According to GW (G0W0@PBE), Al2AsP in P-4m2 has a calculated energy gap of 1.85 eV.
At the GGA-PBE level, a sheet of Bi2Sb2Te5Se shows a mean nearest-neighbour distance of 2.967 Å, a thickness excluding van der Waals radii of 7.568 Å, a length of lattice vector a of 4.325 Å, a unit-cell edge length b of 7.497 Å, a mean nearest-neighbour (NN) distance of tellurium for a coordination number of 3 of 3.108 Å and a mean nearest-neighbour (NN) distance of selenium for a coordination number of 3 of 2.872 Å.
At the GGA-PBE level, the (100) yttrium tetraboride surface in P4/mbm (7.0 Å thin film) (remark: doubtful: it includes the strain energy of another functional's geometry) shows a surface energy γ of 2.57 J/m².
According to GGA-PBE, the (11$\bar{2}$0) SnGe$_{3}$ surface in R3m (8.5 Å layer with hydrogen surface passivation) has an E$_{vac}$ − E$_{VBM}$ of 4.51 eV.
According to GGA-PBEsol, Sn substituting for Nb in ferroelectric LiNbO3 in R3c (1 in 8) has a largest local magnetic moment (spin contribution) of 0.112 μB.
At the GGA-PBEsol level, a neutral vacancy on the Al sublattice (VAl) (10-fold site) in BaFe$_{2}$Al$_{9}$ in P6/mmm (24-atom cell, chemical potentials of the pure elements) shows an E$_{f}$ of 2.18 eV.
According to r²SCAN, a (11$\bar{2}$0)-oriented film of VTaC$_{2}$ (t$_{film}$ ≈ 9 Å, surface ∥ parent {110}_cubic, outermost V → W) has a workfunction of 4.46 eV.
At the PET-MAD-S 1.6 (machine-learned potential) level, Ga4Sb3Bi in Pmm2 shows a VRH shear modulus G of 27.52 GPa, a modulus of elasticity (Hill average) of 68.73 GPa, a ν$_{H}$ of 0.249, a longitudinal sound speed in the polycrystalline material of 3.714 km/s, a v$_{t}$ (polycrystal) of 2.148 km/s and a Debye characteristic temperature from elastic data of 229.3 K.
At the GGA-PBEsol level, a neutral Al antisite on the Si site (AlSi) (site 1 of 2) in kyanite (Al$_{2}$SiO$_{5}$) (32-atom cell, chemical potentials of the pure elements) shows an E$_{f}$ of 2.43 eV.
At the rev-vdW-DF2 level, the (010) SnSiO$_{4}$ surface in Cmmm (6.4 Å thin film) shows a calculated E$_{g}$ (direct) of 1.736 eV.
At the GGA-PBEsol level, the (010) surface of ZrGeO4 in Cmmm (13.4 Å film) shows an E$_{vac}$ − E$_{VBM}$ of 7.39 eV.
At the SevenNet-l3i5 (machine-learned potential) level, Hf$_{4}$Te$_{3}$SO$_{20}$ in Pm shows a formation enthalpy of -1.98 eV/atom.
According to GGA-PBEsol, the (110) NiCu surface in P4/nmm (7.0 Å thin film) has a magnetization M of 0.24 μ_B/atom.
At the GGA-PBE level, Y$_{2}$TaNbO$_{8}$ in C2 shows a mean nearest-neighbour (NN) distance of niobium for a coordination number of 4 of 1.898 Å and a mean nearest-neighbour (NN) distance of tantalum for a coordination number of 4 of 1.914 Å.
According to LDA (VWN), the (111) surface of Pd in Fm-3m (8.9 Å film) has a D(E) averaged from about 0.2 eV below to about 0.2 eV above E$_{F}$ of 2.185 states/eV per atom.
According to optB88-vdW, a two-dimensional (2D) nanosheet of HfZrS$_{4}$ in C2/m (2-layer-thick film) has a cleavage energy E$_{cl}$ of 0.47 J/m².
At the LDA level, a sheet of In2TeSe in Cm (1 layer) shows a directionally averaged hole effective mass (harmonic mean) of 3.829 m_e.
According to LDA, a two-dimensional (2D) nanosheet of MoSn$_{2}$S$_{6}$ in R$\bar{3}$ (layer number N = 1) (remark: doubtful: the cells may differ in a second way, such as a distortion that only some of them made, so their differences needn't come from the stated change) has a cleavage energy E$_{cl}$ of 0.26 J/m².
At the optB88-vdW level, MgHg$_{3}$Zn$_{4}$S$_{8}$ in R3m shows an electron effective mass m* of 0.10 m_e.
At the GGA-PBEsol level, the (110) YScInN$_{3}$ surface in I4mm (7.0 Å thin film) shows a surface energy γ of 1.00 J/m².
At the r²SCAN level, the (11$\bar{2}$0) Cd$_{2}$Hg$_{2}$SeTe$_{3}$ surface in R3m (9.3 Å thin film) shows a surface energy γ of 0.19 J/m².
At the rSCAN level, the (001) surface of rock-salt PbSe in Fm-3m (12.5 Å film) shows a surface energy γ of 0.21 J/m².
According to PBE+D3(BJ), a neutral native Ga interstitial ($\mathrm{Ga_{i}}$) in InGa$_{3}$N$_{4}$ in P6$_{3}$mc (calculated in a cell of 48 atoms) has a calculated max. energy gap near E$_{F}$ of 1.085 eV and a calculated HOMO-LUMO energy gap ΔE$_{HL}$ of 0.000 eV. In experiments on In0.25Ga0.75N (alloy, wurtzite, P63mc), the band gap is 2.71 eV (film, spectroscopic ellipsometry).
At the r²SCAN level, Ga$_{6}$P$_{2}$As$_{3}$Sb in Cm shows a mean nearest-neighbour (NN) distance of gallium for a coordination number of 4 of 2.458 Å.
According to GGA-PBE, a neutral vacancy on the Ta sublattice (VTa) in HfTa$_{2}$C$_{3}$ in P$\bar{3}$m1 (calculated in a cell of 24 atoms) has a D(E) averaged from about 0.4 eV below to about 0.4 eV above E$_{F}$ of 0.251 states/eV per atom.
At the r²SCAN level, As substituting for S (AsS) in BaNa$_{2}$S$_{2}$ in P$\bar{3}$m1 (substituted fraction x = 1/12) shows a substitutional energy of 3.38 eV.
According to r²SCAN, a sheet of SbOBr has a length of lattice vector a of 3.806 Å, a mean nearest-neighbour distance of 2.545 Å, a thickness excluding van der Waals radii of 5.594 Å and a mean nearest-neighbour (NN) distance of antimony for a coordination number of 4 of 2.255 Å.
At the LDA level, a neutral vacancy on the O sublattice (VO) (next to 1 Ge and 2 Si) in SiGeO$_{4}$ in Cmmm (24-atom cell, chemical potentials of the pure elements) (remark: doubtful: it includes the strain energy of another functional's geometry) shows an E$_{f}$ of 5.26 eV.
According to PBE+D3(BJ), In2Te5 in Cmc21 has a volume of 33.5 Å3/atom. Experimentally, In2Te5 (C2/c) has a volume of 35.19 Å³/atom (diffraction).
According to GGA-PBEsol, NaLiBaCa$_{5}$N$_{2}$ in Amm2 has a D(E) averaged from about 0.4 eV below to about 0.4 eV above E$_{F}$ of 0.608 states/eV per atom and a ΔE$_{mix}$ vs. P$\bar{6}$m2 NaLiBa$_{6}$N$_{2}$ and P$\bar{6}$m2 NaLiCa$_{6}$N$_{2}$ of 11.33 meV per atom.
At the PBE0@PBE level, a sheet of GaSBr in Pmmn (1 layer) shows an electron affinity of 4.31 eV.
At the LDA level, the (101) TiV$_{4}$Si$_{3}$ surface in I4/mcm (8.5 Å thin film) (remark: doubtful: it includes the strain energy of another functional's geometry) shows a surface energy γ of 2.42 J/m².